Q: What does PBE give for monoclinic MgGeO3 (space group C2/m, no. 12) (under uniaxial strain of +1.5% in the [100] direction)?
A: The computed bandgap energy is 2.72 eV.
In the lab, unstrained MgGeO3 (Pbca) shows an optical gap of 5.68 eV (polycrystal, 295 K, diffuse reflectance).